SevenNet-0 (machine-learned potential) predicts that Cs2PtI6 (space group #225) ((111) biaxial strain, ε = +1.6%) has a ΔE vs. the undeformed cell of 0.799 meV per atom and an average in-plane stress (σxx + σyy)/2 (tensile > 0) of 0.184 GPa.
PBE predicts that GaAlN2 (space group Pmn21) (+1.6% biaxial strain in the (001) plane) has an a-axis lattice constant of 3.223 angstrom, a b of 5.583 angstrom, a c lattice constant of 5.097 angstrom, a mass per unit volume of 4.517 g cm⁻³, a mean NN distance of 1.932 angstrom and a shortest bond length from Ga to its first coordination sphere of 1.974 angstrom.
Experimentally, ZrO2 (P21/c) has a band gap of 5.5 eV. HSE06 predicts that monoclinic ZrO2 (space group P21/c) has a calculated energy gap of 5.24 eV.
PBE gives ZnNiPCl (space group #119) (3 GPa) an electronic density of states near the Fermi level (within about 0.2 eV) of 0.550 states/eV per atom.
PBE gives Pt2Ni2GeSi3 (space group #6) a heat of formation of -0.52 eV/atom.
MACE-MPA-0 (machine-learned potential) gives Mn6AgZnN2 (space group #123) (uniaxial [100] strain of +1.6%) a ΔE vs. the undeformed cell of 1.496 meV per atom and a uniaxial stress (tension positive) of 2.495 GPa.
EAM (force field) predicts that Ta4Co7Cu (space group #12) has a GH of 69.56 GPa, a modulus of elasticity (Hill average) of 185.7 GPa, a νH of 0.335, an isotropic aggregate VP of 4.692 km/s, a vt (polycrystal) of 2.339 km/s and a θD from elastic constants of 331.8 K.
WC gives AlWCAs (space group P3m1) an electronic density of states near the Fermi level (within about 0.2 eV) of 0.534 states/eV per atom and an average vF of 6.575 10⁵ m/s.